DFT results

Crystal	Symmetry	Case	observed	Theory	Remark	V/N [A^3/atom]
BaMgAg2	No. 166	-	-	MACE-MPA-0 (machine-learned potential)	-	29.6
Ga2CS	No. 122	-2.4% isotropic strain within the (100) plane	-	PBEsol	doubtful: two programs disagree under PBEsol	15.2
Hf2Ti2CN3	No. 47	-	-	AM05	-	10.6
CdGeN2	No. 122	-	-	PBEsol	-	13.0
ZnY2GeO6	No. 148	-	-	PBEsol	-	11.1
K6O2S	P-31m	-	-	MACE-MPA-0 (machine-learned potential)	-	31.3
CMo2	No. 164	-0.75% isotropic strain within the (10-10) plane	-	PET-OMAD-S (machine-learned potential)	-	12.2
Y2PtAg	No. 225	-	-	mBEEF	-	22.2
NiCu2	No. 139	-	-	MEAM (force field)	-	11.5
Al4P3As	No. 156	-	-	GFN1-xTB (tight binding)	-	21.5
Mg2Hg2S2SeTe	No. 8	-	-	r2SCAN	-	27.5
SrZnO2	Pnma	-	volume 13.90 Å³/atom (diffraction)	PBEsol	-	13.5
Rb4HCl3	No. 65	at 8 GPa	-	r2SCAN	-	26.1
CaCo2SiGa	No. 107	-	-	HSE06	-	15.6
Zn2SSe	No. 122	-1% isotropic strain within the (110) plane	-	r2SCAN	-	20.8
SrAgZn2In	No. 44	-	-	r2SCAN	-	22.7